First-principles data

Q: What does r²SCAN+rVV10 give for TlCuSe in P4/nmm?
A: The formation energy is -0.29 eV/atom.
Measurements on TlCuSe (P4/nmm) find a formation enthalpy of -81.37 kJ/mol (298 K, EMF of cells with a Cu+ solid electrolyte).

Task: estimate the r2SCAN meta-GGA result for tetragonal Al₂Rh₂Y in P4/nmm, tetragonal.
Answer: theoretical density 6.55 g/cm^3, atomisation energy per atom 5.41 eV/atom and electronic DOS g(EF) 0.492 per eV per atom

Q: What does r2SCAN meta-GGA give for tetragonal Mn₂LiNSe in P4/mmm, tetragonal?
A: The calculated minimum direct band gap is 0.74 eV.

Task: estimate the r²SCAN+rVV10 result for tetragonal CdKSb in P4/nmm, tetragonal.
Answer: formation energy -0.51 eV/atom

Task: estimate the r2SCAN meta-GGA result for tetragonal FeMgRbCsF₆ in I4̄m2, tetragonal.
Answer: net magnetic moment μ 0.00 Bohr magnetons per atom

Task: estimate the DFT-LDA result for cubic CdPt₄La in F4̄3m, cubic (compare: mixture).
Answer: DFT-LDA atomic volume 17.98 Å3/atom and LDA-calculated formation enthalpy ΔHf at 0 K -0.810 eV/atom

Task: estimate the DFT (PBE) result for Cr4ReB5 in Cmcm.
Answer: K0 312 GPa

Q: What does r2SCAN meta-GGA give for TaNbP2 in Imm2?
A: The formation energy is -1.07 eV/atom.

Q: What does r2SCAN meta-GGA give for ilmenite nickel titanium trioxide?
A: The rigidity modulus is 91 GPa and the E-modulus is 239 GPa.

Q: What does r²SCAN+U give for monoclinic Fe₂K₃Cl₉ in Cm, monoclinic?
A: The highest magnetic moment on any atom is 3.99 μB, the magnetization is 0.00 T and the energy change from FM to the most stable non-FM ordering is -88 meV per magnetic atom.

Q: What does r2SCAN meta-GGA give for tetragonal Ir₂USi₂ in P4/nmm, tetragonal?
A: The formation energy is -0.96 eV/atom.

Task: estimate the r²SCAN+rVV10 result for tetragonal dicesium telluride in P4₂/mnm, tetragonal.
Answer: atomic volume 70.5 Å3/atom

Q: What does r²SCAN+D4 give for (PCl4)(ICl2) in P-421m?
A: The calculated bandgap energy is 2.41 eV.

Task: estimate the r2SCAN meta-GGA result for orthorhombic CoK₄O₂I in Immm, orthorhombic.
Answer: net magnetic moment μ 0.00 Bohr magnetons per atom

Task: estimate the r²SCAN+U result for tetragonal vanadyl molybdate in P4/n, tetragonal.
Answer: atomic volume 13.1 Å3/atom
Experiment gives VMoO5 (P4/n) a volume of 13.30 Å³/atom (diffraction).

Task: estimate the r²SCANh result for LaZrN2Cl in P3m1.
Answer: formation energy -2.00 eV/atom

Q: What does r2SCAN meta-GGA give for orthorhombic In₂La in Imma, orthorhombic (spin polarization neglected)?
A: The theoretical density is 7.17 g/cm^3, the atomisation energy per atom is 3.58 eV/atom and the electronic DOS g(EF) is 0.813 per eV per atom.

Task: estimate the r2SCAN meta-GGA result for tetragonal BePdLi in P4/nmm, tetragonal.
Answer: net magnetic moment μ 0.00 Bohr magnetons per atom

Task: estimate the r2SCAN meta-GGA result for ZrGa2-type Al₂Ti.
Answer: atomic volume 15.7 Å3/atom
In the lab, it shows a volume of 16.09 Å³/atom (diffraction).

Task: estimate the r²SCAN+rVV10 result for GeF2 in P212121.
Answer: theoretical density 4.02 g/cm^3, energy above the convex hull of competing phases 21 meV/atom and atomisation energy per atom 4.15 eV/atom
In experiments on GeF2 (P212121), the density is 3.64 g/cm³ (orthorhombic, 298 K) and the cohesive energy is 4.19 eV per atom (heats of formation).

Q: What does r2SCAN meta-GGA give for monoclinic BiPbCs₂As in C2/m, monoclinic?
A: The atomic volume is 46.9 Å3/atom.

Q: What does DFT (PBEsol) give for monoclinic NiTi₂P₂ in P2₁/m, monoclinic?
A: The net magnetic moment μ is 0.00 Bohr magnetons per atom.

Task: estimate the r²SCAN linear response result for LiNbO3-type ScFeO₃.
Answer: magnon bandwidth from linear-response theory 96 meV, θCW (linear response) -791 K and magnon velocity from linear response 33.7 km/s

Q: What does r²SCAN+U give for Cs2MnSnCl6 in Fm-3m?
A: The net magnetic moment μ is 0.00 Bohr magnetons per atom.